DFT results

Calculations on Cu4CrFeSi2Se8 (space group Amm2) with DFT-HSE06 yield a maximum atom-resolved spin moment of 3.688 Bohr magnetons.
With DFT-PBEsol, we obtain for the (001) triclinic Co2CuAs2O8 surface (space group P-1) (12.4-Å-thick slab) a maximum atom-resolved spin moment of 2.578 Bohr magnetons.
Calculations on neutral antisite Sr on the Nb sublattice (SrNb) in monoclinic NbFeSr2O6 (space group P21/c) (40 atoms/cell) with PBEsol+U (remark: not the ground state; doubtful) yield a maximum atom-resolved spin moment of 4.067 Bohr magnetons.
With MS-B86bl, we obtain for tetragonal Ta2NiO6 (space group P42/mnm) a maximum atom-resolved spin moment of 1.659 Bohr magnetons. In experiments on Ta2NiO6 (P42/mnm), the ordered moment is 1.6 μB (for Ni, 1.5 K, neutron powder diffraction).
Calculations on the (11-20) rhombohedral RhSrF6 surface (space group R-3m) (10.8-Å-thick slab) with r2SCAN+D3(BJ) (remark: doubtful: the smearing may have much effect on the result) yield a maximum atom-resolved spin moment of 0.664 Bohr magnetons.
Calculations on the (010) orthorhombic MnCa2O4 surface (space group Pbam) (9.2-Å-thick slab) with r2SCAN+rVV10 yield a maximum atom-resolved spin moment of 2.667 Bohr magnetons.
Calculations on monoclinic Mn3NaO6 (space group C2/m) with DFT-HSE06 yield a maximum atom-resolved spin moment of 2.974 Bohr magnetons.
Calculations on the (010) surface of Ga2V2O7 (space group C2/m) (4.3 Å film) with r2SCAN+rVV10 yield a maximum atom-resolved spin moment of 0.824 Bohr magnetons.
With DFT (LDA), we obtain for trigonal IrRuSrO6 (space group P312) a maximum atom-resolved spin moment of 0.625 Bohr magnetons.
With BEEF-vdW, we obtain for double perovskite NiMnLa2O6 (space group P21/c) a maximum atom-resolved spin moment of 2.836 Bohr magnetons. Experiment gives NiMnLa2O6 (double perovskite) an ordered moment of 3 μB (ceramic, for Mn, neutron diffraction).
With HSE06+D3, we obtain for an ultrathin sheet of orthorhombic VOF2 (space group Imm2) (3L) a maximum atom-resolved spin moment of 1.079 Bohr magnetons.
Calculations on Mo3VS6Se2 (space group P-6m2) with DFT (LDA) (remark: doubtful: the moment doesn't fit the electron count, so bands are partly filled on this k-mesh) yield a maximum atom-resolved spin moment of 0.551 Bohr magnetons.
With rVV10, we obtain for monoclinic Mn2Cl2BrI (space group Cm) a maximum atom-resolved spin moment of 4.472 Bohr magnetons.
With HISS, we obtain for the (110) surface of Ba2CaRuO6 (space group Fm-3m) (11.7 Å film) (remark: not the ground state) a maximum atom-resolved spin moment of 1.910 Bohr magnetons.
With r2SCAN+rVV10, we obtain for a neutral Al vacancy defect (VAl) (next to 1 P and 3 Sb) in rhombohedral Al3InP3Sb (space group R3m) (32 atoms/cell) a maximum atom-resolved spin moment of 0.360 Bohr magnetons.
With r2SCAN+rVV10, we obtain for the (001) layered perovskite NiK2F4 surface (13.0-Å-thick slab) (remark: not the ground state) a maximum atom-resolved spin moment of 1.724 Bohr magnetons.
Calculations on MgVO3 (space group Cmcm) with HLE16 yield a maximum atom-resolved spin moment of 1.348 Bohr magnetons.
Calculations on As-site Ge (GeAs) (site 1 of 2) in tetragonal AgBa8As5 (space group I-4) (10% Ge doping) with DFT-PBEsol (remark: doubtful: differences from other cells or methods may come from unequal k-meshes, smearings or other settings) yield a maximum atom-resolved spin moment of 0.436 Bohr magnetons.
With MS-PBEl, we obtain for triclinic V2Mn2O7 (space group P-1) a maximum atom-resolved spin moment of 4.365 Bohr magnetons. In experiments on V2Mn2O7 (alpha, triclinic, P-1), the ordered moment is 5.19 μB (single crystal, for Mn, 4 K, single-crystal neutron diffraction refinement).
Calculations on Cs4IrS2O2 (space group P-1) with DFT-HSE06 yield a maximum atom-resolved spin moment of 0.463 Bohr magnetons.
With DFT-PBEsol, we obtain for tetragonal Al3Fe4Ge (space group P4/mmm) a maximum atom-resolved spin moment of 0.715 Bohr magnetons.
With DFT-r2SCAN, we obtain for rhombohedral SrB2MnO6 (space group R-3) a maximum atom-resolved spin moment of 2.671 Bohr magnetons.
With DFT-HSE06, we obtain for a neutral Pd vacancy defect (VPd) in tetragonal PdRhFe2 (space group P4/mmm) (32 atoms/cell) a maximum atom-resolved spin moment of 3.716 Bohr magnetons.
Calculations on tetragonal MoCs2OF5 (space group I4mm) with RS-DDH yield a maximum atom-resolved spin moment of 0.920 Bohr magnetons.
Calculations on trigonal MnS2O6F2 (space group P-3) with mTASK yield a maximum atom-resolved spin moment of 4.730 Bohr magnetons.
With DFT-PBEsol, we obtain for orthorhombic VTiO4 (space group Imm2) a maximum atom-resolved spin moment of 0.785 Bohr magnetons.
With DD-RSH-CAM, we obtain for a neutral Mg vacancy defect (VMg) (next to 3 S and 1 Se) in rhombohedral Cd2Mg2S3Se (space group R3m) (32 atoms/cell) a maximum atom-resolved spin moment of 0.445 Bohr magnetons.
With DFT-HSE06, we obtain for monoclinic RhRb2Cs2O4 (space group Cm) a maximum atom-resolved spin moment of 1.708 Bohr magnetons, a median optical transition energy of 7.836 eV and an excess enthalpy over a mechanical mixture of C2/m Cs4RhO4 and C2/m Rb4RhO4 of 6.894 meV atom⁻¹.
With DFT-PBEsol, we obtain for the (100) surface of YbVO4 (space group I41/amd) (3.5 Å film) (remark: 4f levels left out; 4f moments left out) a maximum atom-resolved spin moment of 0.000 Bohr magnetons.
Calculations on orthorhombic Cu3BaO4 (space group Cmmm) with r2SCAN+rVV10 yield a maximum atom-resolved spin moment of 0.568 Bohr magnetons.
Calculations on Ti-site Re (ReTi) in LiNbO3-type TiZnO3 (space group R3c) (1 out of 8) with vdW-DF2 (remark: doubtful: differences from other cells or methods may come from unequal k-meshes, smearings or other settings) yield a maximum atom-resolved spin moment of 2.153 Bohr magnetons.
With DFT-r2SCAN, we obtain for the (010) orthorhombic VK2Cl3F surface (space group Immm) (4.9-Å-thick slab) (remark: not the ground state) a maximum atom-resolved spin moment of 2.385 Bohr magnetons.